Computed values

GGA-PBEsol gives Mn2FeGeN in I4/mcm an average volume per atom of 10.1 Å³/atom. Experiment gives O3SiSr (C2/c) a volume of 14.92 Å³/atom (293 K, diffraction). rigid-ion Morse (force field) predicts that O3SiSr in R-3m, no. 166 has an average volume per atom of 11.4 Å³/atom. PET-MAD-S 1.6 (machine-learned potential) gives AgGePS in R3m, no. 160 an average volume per atom of 21.5 Å³/atom. PET-OMat-S+D3(BJ) (machine-learned potential) predicts that Pt3S4Se4Sn in Cm, no. 8 has an average volume per atom of 20.3 Å³/atom. r²SCAN predicts that ordered Hf1.5Ti0.5Ni2GaBi in C2, no. 5 has an average volume per atom of 17.9 Å³/atom. r²SCAN predicts that Rh4Sc3Zn in R-3m, no. 166 has an average volume per atom of 15.6 Å³/atom. HSE gives Be2ZnSe3 in Cc an average volume per atom of 18.9 Å³/atom. As measured, Ni2O7P2 (P21/c) has a volume of 10.42 Å³/atom (diffraction). HSE gives Ni2O7P2 in C2/m, no. 12 (remark: not the ground state) an average volume per atom of 10.5 Å³/atom. r²SCAN predicts that Hf2Mo3N6Zr in P-62m, no. 189 has an average volume per atom of 11.0 Å³/atom. PET-OMat-S+D3(BJ) (machine-learned potential) gives As2BiSbSr4Zn2 in Cm, no. 8 an average volume per atom of 29.6 Å³/atom. GGA-PBEsol gives Fe2Si2Zr in I4/mmm, no. 139 an average volume per atom of 13.4 Å³/atom. r²SCAN predicts that Al2S3 in I4_1md, no. 109 has an average volume per atom of 23.9 Å³/atom. MACE-MPA-0 (machine-learned potential) gives ordered Cd0.6Zn0.4Se0.2S0.8 in Cm, no. 8 an average volume per atom of 24.4 Å³/atom. GGA-PBEsol predicts that ordered Ni4Zn1.5Hg1.5Ge in Amm2, no. 38 has an average volume per atom of 13.1 Å³/atom. In experiments on BCo (Pnma), the volume is 7.86 Å³/atom (diffraction). GGA-PBEsol gives BCo in Pnma, no. 62 an average volume per atom of 7.5 Å³/atom. GGA-PBEsol gives Co6Fe3GeMn2 in Immm, no. 71 an average volume per atom of 11.2 Å³/atom. Stillinger-Weber (force field) gives ordered CdS0.4Se0.6 in R3m, no. 160 an average volume per atom of 26.5 Å³/atom. PET-MAD-S 1.6+D3(BJ) (machine-learned potential) predicts that ordered Cd0.5Zn0.5S in Cm, no. 8 has an average volume per atom of 22.0 Å³/atom. r²SCAN predicts that AgAl4IrNiPt in Amm2, no. 38 has an average volume per atom of 13.9 Å³/atom. PET-OMat-S (machine-learned potential) predicts that GePt2Y in P6_3/mmc, no. 194 has an average volume per atom of 19.0 Å³/atom. PET-MAD-S 1.6 (machine-learned potential) gives ordered Hf2.5Zr0.5Se4 in P1, no. 1 an average volume per atom of 22.1 Å³/atom. PET-MAD-S 1.6 (machine-learned potential) gives As4BeGeSiZn in C2, no. 5 an average volume per atom of 20.7 Å³/atom. PET-MAD-S 1.6 (machine-learned potential) predicts that CuNb12Pb3 in Fm-3, no. 202 has an average volume per atom of 18.7 Å³/atom. HSE predicts that Al12Fe3Ru in Amm2, no. 38 has an average volume per atom of 15.6 Å³/atom.